Simulation summary

hybrid DFT (HSE06) gives a neutral Cu vacancy (next to 1 Au, 1 In and 6 Sn) in Au2Cu3InSn6 [R-3, no. 148] (24-atom supercell) a density of states within about 0.4 eV of the Fermi level of 0.343 states/eV per atom.
MS-B86bl gives neutral Ga on the Zr site (6-fold site) in Zr4GaC3 [P63/mmc, no. 194] (48-atom supercell, elemental reference states) (remark: doubtful: it includes the strain energy of another functional's geometry) a formation energy of 5.42 eV.
DFT (LDA) predicts that MgIrP [P31m, no. 157] has a density of states within about 0.4 eV of the Fermi level of 0.276 states/eV per atom.
HSE06+D3(BJ) predicts that Se substituting for Cl in SrH4O2Cl2 [C2/c, no. 15] (1 out of 8) (remark: doubtful: it includes the strain energy of another functional's geometry) has a substitution energy of 3.33 eV.
DFT (PBEsol) gives TaWMo4Al2 [R-3m, no. 166] a calculated band gap of 0.00 eV.
vdW-DF-cx gives S substituting for Br (site 2 of 5) in CsHf2Br9 [P2/c, no. 13] (1 out of 36) a net spin moment of the cell of 1 μB and a largest spin moment on one atom of 0.773 μB.
HSE06+D3(BJ) predicts that a neutral B-on-Be antisite (site 1 of 2) in Be2H4BNO3F2 [R3] (52-atom cell) has a calculated widest gap near the Fermi level of 7.864 eV and a calculated gap between filled and empty levels of 0.000 eV. In the lab, undoped Be2H4BNO3F2 (R32) shows an optical gap of 8.12 eV (UV absorption edge).
MS-B86bl predicts that W substituting for Si in CsCl-type RuSi (1 out of 16) (remark: doubtful: it includes the strain energy of another functional's geometry) has a substitution energy of 3.12 eV.